DFT results

* TaMo3N4 (space group R-3m), at 6 GPa: DFT (r2SCAN) volume 10.1 Å3/atom
* bcc tungsten: DFT (r2SCAN) volume 15.7 Å3/atom [experiment: volume 15.85 Å³/atom (298 K, diffraction)]
* Mo5Ge3 (molybdenum germanide) (space group No. 140), biaxial ε_∥ = -1.6%, (001) plane: PET-MAD-S 1.6 (machine-learned potential) volume 14.7 Å3/atom
* WZrSSe3 (space group No. 156): PBE+D3(BJ) volume 21.2 Å3/atom
* AuCo4GaS8 (gold cobalt gallium sulfide) (space group No. 216), pressure: 4 GPa: DFT (PBE) volume 15.7 Å3/atom
* Li-Cu-In compound LiCuIn2 (space group No. 216): PET-MAD-S 1.6 (machine-learned potential) volume 18.3 Å3/atom
* Li8SiO6 (space group P63cm): rigid-ion Morse (force field) volume 9.3 Å3/atom [experiment: volume 9.03 Å³/atom (diffraction)]
* hexagonal Mn3Ga (space group P63/mmc): DFT (PBE) (remark: not the ground state) volume 12.0 Å3/atom